DFT results

## Y$_2$GeCl$_2$, sulfur substituting for chlorine ($\mathrm{S_{Cl}}$) in a sheet, 1 out of 14
r²SCAN results
calculated widest DOS gap near the Fermi level E$_F$: 0.332 eV
calculated HOMO-LUMO gap: 0.000 eV

## CuSO3 (C2/m)
HSE06+D3(BJ) results
remark: doubtful
calculated widest DOS gap near the Fermi level E$_F$: 2.590 eV

## Ga6Al2P7Sb (P1), In substituting for Al (next to 2 P and 2 Sb), 1 in 4
r²SCAN+D4 results
calculated widest DOS gap near the Fermi level E$_F$: 0.798 eV
calculated HOMO-LUMO gap: 0.798 eV

## barium orthosilicate (Ba$_2$SiO$_4$) (P2$_1$/m), boron substituting for silicon ($\mathrm{B_{Si}}$), 1 out of 8
DD-r²SCANH results
remark: doubtful
calculated widest DOS gap near the Fermi level E$_F$: 4.126 eV

## ordered In$_{0.625}$Al$_{0.375}$As (P222), neutral antisite aluminum on the indium sublattice ($\mathrm{Al_{In}}$) (site 4 of 4), 32-site supercell
evGW0@r²SCAN results
calculated widest DOS gap near the Fermi level E$_F$: 1.157 eV
calculated HOMO-LUMO gap: 1.157 eV

## BiPO4 (Cmcm), Se substituting for O (site 2 of 2), 12.5% Se
HSE06 results
calculated widest DOS gap near the Fermi level E$_F$: 3.829 eV
calculated HOMO-LUMO gap: 3.829 eV
measured: undoped BiPO4 (phase not stated): band gap 3.85 eV

## ZnC$_4$H$_2$O$_4$ (C2/c), phosphorus substituting for carbon ($\mathrm{P_{C}}$) (next to 1 H), 1 out of 16
PBEsol results
calculated widest DOS gap near the Fermi level E$_F$: 1.487 eV
calculated HOMO-LUMO gap: 0.783 eV

## Ge$_4$Si$_3$ (Imm2)
TPSS results
calculated widest DOS gap near the Fermi level E$_F$: 0.449 eV
calculated HOMO-LUMO gap: 0.449 eV

## Ba$_2$CdPoO$_6$ (Fm$\bar{3}$m), fluorine substituting for oxygen ($\mathrm{F_{O}}$), 1 out of 24
HSE06 results
calculated widest DOS gap near the Fermi level E$_F$: 1.400 eV
calculated HOMO-LUMO gap: 0.000 eV

## Ba2LaRuO6 (R-3), neutral La on the Ba site (La_Ba), 30-atom cell
r²SCAN+rVV10 results
remark: not the ground state
calculated widest DOS gap near the Fermi level E$_F$: 1.374 eV
calculated HOMO-LUMO gap: 0.000 eV

## CsMg3CdAs3 (Pmm2)
GW (G0W0@r²SCAN) results
calculated widest DOS gap near the Fermi level E$_F$: 1.702 eV
calculated HOMO-LUMO gap: 1.702 eV

## ScAgSnS4 (Imma), Se substituting for S (next to 1 Ag, 1 Sc and 2 Sn), 1 in 16
HSE06 results
calculated widest DOS gap near the Fermi level E$_F$: 0.918 eV
calculated HOMO-LUMO gap: 0.918 eV

## ordered ZnS$_{0.125}$Se$_{0.125}$Te$_{0.75}$ (Pmm2)
DD-r²SCANH results
calculated widest DOS gap near the Fermi level E$_F$: 2.250 eV
calculated HOMO-LUMO gap: 2.250 eV

## La$_2$YScO$_6$ (Pm), neutral missing oxygen atom ($\mathrm{v_{O}}$) (site 6 of 6), 30-site supercell
LAK results
calculated widest DOS gap near the Fermi level E$_F$: 3.166 eV
calculated HOMO-LUMO gap: 0.879 eV

## Rb$_3$LaCl$_6$ (R$\bar{3}$), selenium substituting for chlorine ($\mathrm{Se_{Cl}}$), 1 out of 18
r²SCAN results
calculated widest DOS gap near the Fermi level E$_F$: 2.592 eV
calculated HOMO-LUMO gap: 1.011 eV

## stannite Cu$_2$HgGeTe$_4$ (I$\bar{4}$2m), neutral missing copper atom ($\mathrm{v_{Cu}}$), 32-site supercell
HSE06 results
calculated widest DOS gap near the Fermi level E$_F$: 0.517 eV
calculated HOMO-LUMO gap: 0.000 eV

## delafossite CuGaO2 (R-3m), Zr substituting for Cu, 14.3% Zr
M06 results
remark: doubtful: the cells may be in different spin or electronic states, so their differences needn't come from the stated change
calculated widest DOS gap near the Fermi level E$_F$: 1.535 eV
calculated HOMO-LUMO gap: 0.535 eV
measured: undoped CuGaO2 (R-3m): band gap 2.55 eV (powder, optical absorption)

## ordered Cd$_{0.875}$Zn$_{0.125}$Se$_{0.625}$Te$_{0.375}$ (P3m1)
r²SCAN results
calculated widest DOS gap near the Fermi level E$_F$: 0.535 eV
calculated HOMO-LUMO gap: 0.535 eV

## Ga$_5$AlP$_5$As (P1), tellurium substituting for phosphorus ($\mathrm{Te_{P}}$) (site 5 of 5), 1 out of 10
HSE06 results
calculated widest DOS gap near the Fermi level E$_F$: 0.688 eV
calculated HOMO-LUMO gap: 0.000 eV

## Ga5Al2As6Sb (R3m)
HISS results
calculated widest DOS gap near the Fermi level E$_F$: 0.958 eV
calculated HOMO-LUMO gap: 0.958 eV

## Sr3GeN3 (R-3), Sn substituting for Ge, 1 in 6
HSE06 results
remark: doubtful
calculated widest DOS gap near the Fermi level E$_F$: 0.861 eV

## tantalum pentoxide (Ta$_2$O$_5$) (Pmmn), indium substituting for tantalum ($\mathrm{In_{Ta}}$), In doping level: 25%
r²SCAN results
remark: doubtful: the moment doesn't fit the electron count, so bands are partly filled on this k-mesh
calculated widest DOS gap near the Fermi level E$_F$: 1.384 eV
calculated HOMO-LUMO gap: 0.000 eV
measured: undoped Ta2O5 (Amm2): band gap 4.0 eV (powder, diffuse reflectance)

## Sr$_3$Al$_2$Hf$_3$O$_{12}$ (R3), neutral missing aluminum atom ($\mathrm{v_{Al}}$) (site 2 of 2), 40-site supercell
HSE06 results
calculated widest DOS gap near the Fermi level E$_F$: 3.929 eV
calculated HOMO-LUMO gap: 0.000 eV
cell spin magnetic moment: 3 μ_B
maximum local spin moment: 0.630 μ_B

## Cs$_2$Pb$_2$STe$_2$ (C2/m)
PBE0 results
calculated widest DOS gap near the Fermi level E$_F$: 1.948 eV
calculated HOMO-LUMO gap: 1.948 eV